Computed values

| formula | space group | system | functional | remark | result | experiment |
|---|---|---|---|---|---|---|
| rhombohedral Al3Ni | R-3m | (11-20)-oriented surface, 5.7 Å film | EAM (force field) | - | specific surface energy 1.31 J/m² | - |
| 1T-HfSe2 | P-3m1 | sheet, 4 layers | r2SCAN+rVV10 | - | electron affinity χ 5.05 eV | - |
| M'-YTaO4 | P2/c | (010) surface, 16.6 Å film | LDA | doubtful: it includes the strain energy of another functional's geometry | specific surface energy 1.05 J/m² | - |
| alpha-GeSe | Pnma | sheet, 1 layer | PBEsol | - | computed band-gap energy 1.05 eV | GeSe (Pnma): band gap 1.26 eV (nanostructure, 4 layers, diffuse reflectance) |
| HfGa2-type Al2Ti | - | (001)-oriented surface, 12.1 Å film | r2SCAN | - | workfunction 4.35 eV | - |
| orthorhombic ordered W0.5Mo0.5S2 | Pmmn | - | PBE+D3(BJ) | - | ΔE_f -0.99 eV/atom | - |
| Pb3ZrSn2O9 | Amm2 | - | LDA | - | m_h* (harmonic average over directions) 0.944 m₀ | - |
| monoclinic ordered Si0.5Ge0.5 | Cm | Bi substitutional on Ge (BiGe) (site 5 of 5), 1 in 15 | AM05 | doubtful: it includes the strain energy of another functional's geometry | ΔE_sub 1.60 eV | - |
| trigonal WSeTe | P-3m1 | - | HSE06@PBE | - | computed min. direct gap 1.873 eV | - |
| monoclinic TaLuO4 | P2/c | (001)-oriented surface, 5.2 Å film | PBE | - | computed min. direct gap 3.201 eV | - |
| tetragonal Ni2Pd | I4/mmm | (101)-oriented surface, 10.3 Å film | LDA | doubtful: it includes the strain energy of another functional's geometry | specific surface energy 2.70 J/m² | - |
| tetragonal NiFeO2 | P4/mmm | - | revTPSS | - | largest local magnetic moment (spin contribution) 3.752 Bohr magnetons | - |
| cubic OsCaSrH6 | F-43m | Co substitutional on Os (CoOs), 1 in 4 | mBJ | - | computed widest band gap in the vicinity of the Fermi level 1.925 eV; computed ε(lowest unoccupied) − ε(highest occupied) 0.000 eV | - |
| HfSeTe | P3m1 | - | PET-OMat-S (machine-learned potential) | doubtful: it includes the strain energy of another functional's geometry | ΔE_f -1.06 eV/atom | - |
| rhombohedral ordered AlP0.5As0.5 | R3m | (11-20)-oriented surface, 9.9 Å film | PBEsol | - | VBM depth below vacuum 5.50 eV | - |
| orthorhombic TiSe | Pnma | (100)-oriented surface, 16.0 Å film | RPBE | doubtful: the cells may differ in a second way, such as a distortion that only some of them made, so their differences needn't come from the stated change | workfunction 4.59 eV | - |
| cubic CoMg2O4 | Fd-3m | Ni substitutional on Co (NiCo), 1 in 4 | PBE | - | a-axis lattice constant 8.409 Å; average nearest-neighbor distance at the 4-coordinate dopant site 1.858 Å; relative variation of the volume per atom 0.061 % | - |
| rhombohedral PtPdF6 | R-3 | (11-20)-oriented surface, 13.2 Å film | PBE | - | workfunction 7.94 eV | - |
| Pt4SeS7 | - | Br substituting for S (site 1 of 3) in a sheet, 1 in 21 | LAK | doubtful | workfunction 4.93 eV | - |
| AgCuNiSn | F-43m | - | PBE | - | volume 15.4 Å3/atom | - |
| matlockite-type BaFCl | P4/nmm | I substitutional on Cl (ICl), 1 in 8 | B3LYP | - | computed widest band gap in the vicinity of the Fermi level 6.692 eV; computed ε(lowest unoccupied) − ε(highest occupied) 6.692 eV | - |
| ZnTe | - | (110)-oriented surface, 10.9 Å film | PBE | - | average distance from each atom to its closest neighbor 2.637 Å; z_max − z_min of the slab's atomic positions 9.114 Å; closest atom–atom distance 2.613 Å | - |
| rhombohedral InSe | R3m | two-dimensional (2D) nanosheet, 2 layers | HSE06@PBE | - | computed min. direct gap 1.739 eV | bulk InSe (rhombohedral, R3m): smallest direct gap 1.35 eV |
| rhombohedral ordered SnS0.5Te0.5 | R-3m | (11-20)-oriented surface, 8.5 Å film | optB88-vdW | - | VBM depth below vacuum 4.62 eV | - |